Simulation summary

monoclinic Y4InS2 (space group P2_1/m, monoclinic), neutral V_Y center (4-fold site), 28-atom cell; BEEF-vdW; density of states within about 0.4 eV of the Fermi level: 0.639 states/eV per atom
LaPSe (space group Pnma); r2SCAN meta-GGA (remark: doubtful: the gap is so narrow that the bands may be crossed or inverted); computed smallest direct gap: 0.089 eV
rhombohedral In4GaAlN6 (space group R3, rhombohedral), neutral V_N center (next to 1 Ga and 3 In), 24-atom cell, from the pure elements; r2SCAN meta-GGA; defect formation energy: 1.97 eV
monoclinic HfSn3S2Se6 (space group Pm, monoclinic); HSE06+D3(BJ); computed widest gap near the Fermi level: 0.370 eV; computed gap between filled and empty levels: 0.370 eV
rhombohedral GaScO3 (space group R3c, rhombohedral); r2SCAN meta-GGA; density: 5.056 g/cm³; mean distance to the nearest neighbour: 1.964 Å; lattice constant a: 5.182 Å; lattice constant c: 13.78 Å; mean distance from Sc to its 6 nearest neighbours: 2.123 Å
ZrTi3Zn8 (space group P3m1), neutral Ti vacancy (next to 4 Ti and 12 Zn), 36-atom cell; HSE06 hybrid DFT; density of states within about 0.4 eV of the Fermi level: 0.353 states/eV per atom; spin polarisation near the Fermi level: -5.67 %; net spin moment of the cell: 14.9 μB; largest spin moment on one atom: 1.579 μB
rhombohedral SrSn2As2 (space group R-3m, rhombohedral); r2SCAN meta-GGA; lattice constant a: 4.242 Å; lattice constant c: 26.97 Å; density: 5.630 g/cm³; mean distance to the nearest neighbour: 2.870 Å; shortest distance between two atoms: 2.800 Å [experiment: a = 4.204, c = 26.728 Å (quoted from the structure determination of Asbrand et al.)]
orthorhombic Ga12Sn3Sb6Te2S (space group Fmm2, orthorhombic); r2SCAN meta-GGA; volume: 28.7 Å³ per atom
orthorhombic TaNiGe (001) surface (space group Pnma, orthorhombic), 14.2 Å film; TM; density of states within about 0.2 eV of the Fermi level: 0.763 states/eV per atom
trigonal CaYPd8B2 (space group P-31m, trigonal), neutral V_B center, 36-atom cell, from the pure elements; DFT (PBEsol); defect formation energy: 1.20 eV
Cr2CoNi5 (space group I4/mmm); r2SCAN meta-GGA (remark: doubtful); Poisson's ratio (Hill average): 0.305; longitudinal speed of sound in a polycrystal: 5.947 km/s; transverse speed of sound in a polycrystal: 3.148 km/s; elastic Debye temperature: 470.7 K
triclinic Nb2W2S5Se3 (space group P1, triclinic), Cl_Se center (site 1 of 3), 1 in 6; optB88-vdW (remark: doubtful: it includes the strain energy of another functional's geometry); substitution energy: 0.13 eV
monoclinic SnNi2SeS2 (space group C2/m, monoclinic); r2SCAN meta-GGA; density of states within about 0.4 eV of the Fermi level: 0.505 states/eV per atom; shear modulus (Hill average): 26.52 GPa; Young's modulus (Hill average): 68.32 GPa; highest zone-centre vibration of the computed cell: 349.3 cm⁻¹; energy of mixing from SnNi2Se3 and SnNi2S3 in the P-3m1 structure: 25.22 meV/atom; Poisson's ratio (Hill average): 0.288
orthorhombic HPbOI (space group Pnma, orthorhombic); HSE06 hybrid DFT; volume: 22.4 Å³ per atom [experiment: volume 21.56 Å³/atom (diffraction)]
trigonal Cd4HgZnS6 (space group P3m1, trigonal), neutral Li_i center, 36-atom cell, from the pure elements; DFT (PBEsol); defect formation energy: -0.54 eV
tetragonal CeRu4Sn6 (001) surface (space group I-42m, tetragonal), 4.9 Å film; N12; surface energy: 1.48 J/m²